Calculated properties

1. ilmenite-type calcium stannate, biaxial ε_∥ = -1%, (0001) plane: LDA volume 13.0 Å³/atom; vs measured: unstrained CaSnO3 (R-3): volume = 13.29 Å³/atom (diffraction)
2. NaMg2InSe2S2 in Fmm2: r2SCAN volume 26.3 Å³/atom
3. CdPb4S2Se3 in Imm2: r2SCAN volume 35.9 Å³/atom
4. La2PtCu3 in Pmm2: PET-OMat-S (machine-learned potential) volume 21.3 Å³/atom
5. CsCl-type IrAl, uniaxial strain ∥ [001]: -0.75%: r2SCAN-L volume 13.5 Å³/atom
6. KCuO (potassium copper oxide) in I4/mmm, biaxial ε_∥ = -1.5%, (001) plane: r2SCAN+D3(BJ) volume 18.6 Å³/atom; vs measured: unstrained KCuO (I4/mmm): volume = 19.82 Å³/atom (diffraction)
7. In2Ga2SSe3 in Pm, biaxial ε_∥ = -2%, (001) plane: r2SCAN+D3(BJ) volume 25.5 Å³/atom
8. Mg2ZnCd3Se3Te3 in Cm: PBEsol volume 29.5 Å³/atom